Measurements on Nb3Si (Pm-3n) find a band gap of 0 eV (a metal, no gap).
Task: estimate the rev-vdW-DF2 result for A15 Nb3Si.
Answer: computed band gap 0.00 eV

Q: What does r²SCAN give for Ti4NiGaN2 in P-6m2 (-1.5% uniaxial strain along [1-100])?
A: The cell volume per atom is 12.3 A^3/atom.

Task: estimate the PET-OMat-S (machine-learned potential) result for Nb8Os in I4/mmm.
Answer: Voigt–Reuss–Hill shear modulus 42.72 GPa, Hill-averaged Young's modulus 119.3 GPa, elastic stiffness coefficient c11 279.9 GPa, elastic stiffness coefficient c12 142.2 GPa, elastic stiffness coefficient c13 148.6 GPa and elastic stiffness coefficient c33 281.0 GPa

Task: estimate the r²SCAN result for Ni7Ga in I4/mmm (on the lattice of Fe7Ga).
Answer: magnetic moment 0.40 μB/atom

Q: What does HSE12s give for InScN2 in P3m1?
A: The computed band gap is 1.87 eV.

Q: What does r2SCAN+D3(BJ) give for Sn4S5Te3 in P3m1?
A: The heat of formation is -0.34 eV/atom.

Q: What does r²SCAN give for MnAuZn6 in P4/mmm (spins ferromagnetic)?
A: The magnetic moment is 0.43 μB/atom.

Task: estimate the HSE06+D3 result for AuAsS in Pca2_1 (+3% biaxial strain in the (001) plane).
Answer: computed band gap 1.04 eV

Task: estimate the r²SCAN result for Sr3Zn2Sn2 in Immm.
Answer: cell length a 4.601 angstrom, cell parameter along the b axis 4.888 angstrom, c 19.31 angstrom, volumetric mass density 4.827 g/cm3, average nearest-neighbour interatomic distance 2.939 angstrom and minimum first-shell distance around Zn 2.472 angstrom

Q: What does PBEsol give for GaB4As3PSb in P1 (+2% biaxial strain in the (100) plane)?
A: The mh* (harmonic average over directions) is 0.229 m₀, the strain energy Es is 10.26 meV/atom and the mean in-plane normal stress in the tension-positive convention is 5.189 GPa.

Task: estimate the r²SCAN result for SrWAs3 in C2/m.
Answer: volumetric mass density 6.038 g/cm3, average nearest-neighbour interatomic distance 2.580 angstrom, cell length a 16.62 angstrom, cell parameter along the b axis 4.500 angstrom, c 7.456 angstrom and lattice parameter β (conventional cell) 101.8 °

Task: estimate the PBEsol result for Pb3BiO6 in R-3.
Answer: heat of formation -1.05 eV/atom